DFT results

We ran PET-OMat-S (machine-learned potential) on LaNbC2 [R-3m] (remark: without LO-TO splitting) and found that its highest-frequency Γ mode without LO–TO splitting is 602 cm⁻¹.

When gray tin (Sn) is calculated with LAK (remark: without LO-TO splitting), the highest-frequency Γ mode without LO–TO splitting is 168 cm⁻¹. Measurements on Sn (diamond cubic (alpha-Sn), Fd-3m) find a highest zone-centre phonon of 198 cm⁻¹ (film, 300 K, Raman spectroscopy).

When ordered RbGeBr1.5I1.5 [No. 8] is calculated with PET-OMat-S (machine-learned potential) (remark: without LO-TO splitting), the highest-frequency Γ mode without LO–TO splitting is 197 cm⁻¹.

We ran PBEsol+D3 on LiO4I [I41/a] (remark: without LO-TO splitting) and found that its highest-frequency Γ mode without LO–TO splitting is 707 cm⁻¹.

We ran MACE-MPA-0 (machine-learned potential) on a sheet of TaInPCl (remark: without LO-TO splitting) and found that its highest-frequency Γ mode without LO–TO splitting is 292 cm⁻¹.

When ScTiN2 [No. 123] is calculated with DFT-PBEsol (remark: without LO-TO splitting), the highest-frequency Γ mode without LO–TO splitting is 606 cm⁻¹.

When zinc-blende ZnO is calculated with DFT-PBE (remark: without LO-TO splitting), the highest-frequency Γ mode without LO–TO splitting is 362 cm⁻¹. Measurements on ZnO (P63mc) find a highest zone-centre phonon of 551.7 cm⁻¹ (single crystal, 10 K, inelastic neutron scattering).

When ZnTlGaO4 [No. 160] is calculated with DFT-PBE (remark: without LO-TO splitting), the highest-frequency Γ mode without LO–TO splitting is 573 cm⁻¹.

We ran DFT-PBE on OsNi2Si [No. 225] (remark: without LO-TO splitting) and found that its highest-frequency Γ mode without LO–TO splitting is 216 cm⁻¹.

We ran rev-vdW-DF2 on cubic CdF2 (in the unit cell of CaF2) (remark: without LO-TO splitting) and found that its highest-frequency Γ mode without LO–TO splitting is 277 cm⁻¹. In experiments on unstrained CdF2 (Fm-3m), the highest zone-centre phonon is 315 cm⁻¹ (300 K, Raman scattering).

We ran GFN1-xTB (tight binding) on wurtzite AlP [No. 186] (remark: without LO-TO splitting) and found that its highest-frequency Γ mode without LO–TO splitting is 372 cm⁻¹.

We ran PET-OMAD-S (machine-learned potential) on ZnPbSSe [P3m1] (remark: without LO-TO splitting) and found that its highest-frequency Γ mode without LO–TO splitting is 296 cm⁻¹.

When Ca2ZnP2 [No. 139] is calculated with DFT-PBEsol (remark: without LO-TO splitting), the highest-frequency Γ mode without LO–TO splitting is 420 cm⁻¹.

When ordered LuIn1.5Ga1.5 [No. 25] is calculated with PET-OMAD-S (machine-learned potential) (remark: without LO-TO splitting), the highest-frequency Γ mode without LO–TO splitting is 158 cm⁻¹.

When ordered Cd0.25Zn0.75S [No. 156] (-0.75% equibiaxial strain in (10-10)) is calculated with DFT-PBE (remark: without LO-TO splitting), the highest-frequency Γ mode without LO–TO splitting is 330 cm⁻¹.

When Ir2Hg2O7 [No. 227] is calculated with MACE-MPA-0 (machine-learned potential) (remark: without LO-TO splitting), the highest-frequency Γ mode without LO–TO splitting is 607 cm⁻¹.

We ran DFT-PBEsol on Ca3SbN [No. 221] (-1% strain applied along the [110] axis) (remark: without LO-TO splitting) and found that its highest-frequency Γ mode without LO–TO splitting is 327 cm⁻¹.

When ordered Ba0.5Ca0.5NbO3 [No. 123] is calculated with MACE-MPA-0 (machine-learned potential) (remark: without LO-TO splitting), the highest-frequency Γ mode without LO–TO splitting is 620 cm⁻¹.

When a sheet of GeTe (under an in-plane biaxial strain of -1%) is calculated with DFT (r2SCAN) (remark: without LO-TO splitting), the highest-frequency Γ mode without LO–TO splitting is 192 cm⁻¹.

We ran DFT (LDA) on K3Sb2Cl9 [No. 150] (remark: without LO-TO splitting) and found that its highest-frequency Γ mode without LO–TO splitting is 305 cm⁻¹.

When BaAg2In [No. 166] is calculated with PET-OMat-S (machine-learned potential) (remark: without LO-TO splitting), the highest-frequency Γ mode without LO–TO splitting is 138 cm⁻¹.

When Ti3AlN [No. 221] (+3% axial strain along [110] at fixed cross-section) is calculated with DFT (LDA) (remark: without LO-TO splitting), the highest-frequency Γ mode without LO–TO splitting is 666 cm⁻¹.

We ran GFN1-xTB (tight binding) on SnPbSi14 [No. 111] (remark: without LO-TO splitting) and found that its highest-frequency Γ mode without LO–TO splitting is 429 cm⁻¹.

When ordered Ge0.75Si0.25 [No. 12] (+1% strain applied along the [001] axis) is calculated with MACE-MPA-0 (machine-learned potential) (remark: without LO-TO splitting), the highest-frequency Γ mode without LO–TO splitting is 405 cm⁻¹.

When alpha-CTa2 [P-3m1] is calculated with DFT (r2SCAN) (remark: without LO-TO splitting), the highest-frequency Γ mode without LO–TO splitting is 650 cm⁻¹.

When SnWO5 [No. 107] is calculated with PET-OMAD-S (machine-learned potential) (remark: without LO-TO splitting), the highest-frequency Γ mode without LO–TO splitting is 1009 cm⁻¹.

We ran DFT-PBEsol on α-Si3N4 [No. 159] (-3.6% equibiaxial strain in (0001)) (remark: without LO-TO splitting) and found that its highest-frequency Γ mode without LO–TO splitting is 1080 cm⁻¹. Experiment gives unstrained Si3N4 (P31c) a highest zone-centre phonon of 1034 cm⁻¹ (powder, Raman spectroscopy at room temperature).

We ran DFT-PBEsol on 2H-CuInO2 [No. 194] (remark: without LO-TO splitting) and found that its highest-frequency Γ mode without LO–TO splitting is 710 cm⁻¹. In the lab, CuInO2 (3-layer polytype, R-3m) shows a highest zone-centre phonon of 678 cm⁻¹ (powder, Raman).

When Ba2SnPbO6 [No. 123] is calculated with MACE-MPA-0 (machine-learned potential) (remark: without LO-TO splitting), the highest-frequency Γ mode without LO–TO splitting is 608 cm⁻¹.

We ran DFT-PBEsol on AlSb [No. 216] (-3% strain applied along the [001] axis) (remark: without LO-TO splitting) and found that its highest-frequency Γ mode without LO–TO splitting is 315 cm⁻¹. Measurements on unstrained AlSb (F-43m) find a highest zone-centre phonon of 319 cm⁻¹ (infrared reststrahlen reflectivity).

We ran MACE-MPA-0+D3(BJ) (machine-learned potential) on ZrGeO4 [I-4m2] (remark: without LO-TO splitting) and found that its highest-frequency Γ mode without LO–TO splitting is 697 cm⁻¹. Experimentally, ZrGeO4 (I41/a) has a highest zone-centre phonon of 802 cm⁻¹ (powder, Raman spectroscopy).

When PbSi5N8 [No. 6] is calculated with PET-OMAD-S (machine-learned potential) (remark: without LO-TO splitting), the highest-frequency Γ mode without LO–TO splitting is 989 cm⁻¹.